[HSE06] KAgRuF6 [P312] (remark: doubtful: the cell's symmetry or starting geometry may have kept it from a lower structure): calculated largest gap near E_F = 2.365 eV, calculated energy separation between the highest filled and lowest empty states = 2.365 eV, maximum local spin moment = 1.401 Bohr magnetons
[r2SCAN] Cd5ZnS3Te3 [Cm], In substituting for Cd (site 2 of 5), 1/15 substitution: calculated largest gap near E_F = 0.805 eV, calculated energy separation between the highest filled and lowest empty states = 0.000 eV
[PBE0] RbKAuSb [Ama2], neutral vacant K site, 32-atom simulation cell: calculated largest gap near E_F = 1.353 eV, net spin magnetization integrated over the cell = 1 Bohr magnetons, maximum local spin moment = 0.196 Bohr magnetons
[HSE12s] FeF3 [I41/amd], Mn substituting for Fe, 1/8 substitution: calculated largest gap near E_F = 4.705 eV, calculated energy separation between the highest filled and lowest empty states = 4.705 eV, net spin magnetization integrated over the cell = 1 Bohr magnetons, maximum local spin moment = 4.367 Bohr magnetons
[optB88-vdW] Mg2C3 [C2/m], Sb substituting for Mg, 1/24 substitution: calculated largest gap near E_F = 1.134 eV, calculated energy separation between the highest filled and lowest empty states = 0.000 eV
[r2SCAN+rVV10] Ba2SrPbSe4 [P2/m]: calculated largest gap near E_F = 2.478 eV, calculated energy separation between the highest filled and lowest empty states = 2.478 eV
[HSE06] alpha-Ga2O3: calculated largest gap near E_F = 4.626 eV, calculated energy separation between the highest filled and lowest empty states = 4.626 eV [experiment: band gap 5.1 eV (α, corundum)]
[DD-r2SCANH+SOC] LuSi2TaO8 [I-4m2]: calculated largest gap near E_F = 6.349 eV, calculated energy separation between the highest filled and lowest empty states = 6.349 eV
[r2SCAN] CsSnF3 [Pnma]: calculated largest gap near E_F = 4.125 eV, calculated energy separation between the highest filled and lowest empty states = 4.125 eV
[r2SCANh] Mg2AgO6I [R3]: calculated largest gap near E_F = 2.195 eV, calculated energy separation between the highest filled and lowest empty states = 1.975 eV
[LDA] La2ZnO4 [C2/m], S substituting for O (site 4 of 4), 4.17% S-doped: calculated largest gap near E_F = 2.821 eV, calculated energy separation between the highest filled and lowest empty states = 2.821 eV
[PBEsol] NaO2Br [P21/c]: calculated largest gap near E_F = 1.839 eV, calculated energy separation between the highest filled and lowest empty states = 1.839 eV
[HISS] CuAu-type CuInS2, Ge substituting for S, 1/16 substitution: calculated largest gap near E_F = 0.806 eV, calculated energy separation between the highest filled and lowest empty states = 0.806 eV [experiment: undoped CuInS2 (chalcopyrite): band gap 1.5 eV (direct, rounded value)]
[DD-RSH-CAM] BaBOF3 [P21/c]: calculated largest gap near E_F = 12.06 eV, calculated energy separation between the highest filled and lowest empty states = 12.06 eV
[HSE06] Al2PAs [C2], neutral As antisite on the Al site (next to 1 As and 3 P), 36-atom simulation cell: calculated largest gap near E_F = 0.598 eV, calculated energy separation between the highest filled and lowest empty states = 0.231 eV
[HSE06] MgCd3Se2Te2 [Cmm2]: calculated largest gap near E_F = 1.709 eV, calculated energy separation between the highest filled and lowest empty states = 1.709 eV
[r2SCAN+SOC] c-Zr3N4 [I-43d], Cu substituting for Zr, 4.17% Cu-doped: calculated largest gap near E_F = 0.819 eV, calculated energy separation between the highest filled and lowest empty states = 0.000 eV [experiment: undoped Zr3N4 (cubic (c-Zr3N4), I-43d): band gap 1.6 eV]
[HSE06] Mg3CdSn2O8 [C2/m], In substituting for Sn, 1/4 substitution: calculated largest gap near E_F = 2.212 eV, calculated energy separation between the highest filled and lowest empty states = 0.700 eV, net spin magnetization integrated over the cell = 1 Bohr magnetons, maximum local spin moment = 0.238 Bohr magnetons
[HSE06] tetragonal WO3 [P4/ncc], Zn substituting for W, 1/8 substitution (remark: doubtful: a hybrid seldom loses a moment, so this one has probably kept a false state from its start): calculated largest gap near E_F = 1.063 eV, calculated energy separation between the highest filled and lowest empty states = 0.000 eV, net spin magnetization integrated over the cell = 0.000 Bohr magnetons, maximum local spin moment = 0.511 Bohr magnetons [experiment: undoped WO3 (phase not stated): band gap 2.8 eV (orthorhombic)]
[HISS] Zn2In2S5 [R3m], Se substituting for S (next to 1 Zn), 1 in 20: calculated largest gap near E_F = 1.241 eV, calculated energy separation between the highest filled and lowest empty states = 1.241 eV [experiment: undoped Zn2In2S5 (IIIa, R3m): band gap 2.7 eV (300 K, direct, E perpendicular to c, absorption)]
[r2SCAN] AgAlS2 [P3m1], Na substituting for Ag, 11.1% Na-doped: calculated largest gap near E_F = 2.300 eV, calculated energy separation between the highest filled and lowest empty states = 2.300 eV [experiment: undoped AgAlS2 (I-42d): band gap 3.13 eV (single crystal, room-temperature gap)]
[r2SCAN+D3(BJ)] Ag2ZnSiS4 [Pc], Cl substituting for S (site 2 of 4), 1/16 substitution: calculated largest gap near E_F = 1.851 eV, calculated energy separation between the highest filled and lowest empty states = 0.000 eV [experiment: undoped Ag2ZnSiS4 (Pc): optical gap 3.28 eV (at an unstated temperature, by diffuse reflectance spectroscopy)]
[r2SCAN] rhombohedral In2O3, P substituting for O, 1/18 substitution (remark: doubtful): calculated largest gap near E_F = 0.336 eV [experiment: undoped In2O3 (corundum type, R-3c): band gap 3.0 eV (approximate)]
[PBEsol] Rb2Na3Br5 [C2/m], neutral Br vacancy (next to 4 Na), 30-atom cell: calculated largest gap near E_F = 3.062 eV, calculated energy separation between the highest filled and lowest empty states = 0.113 eV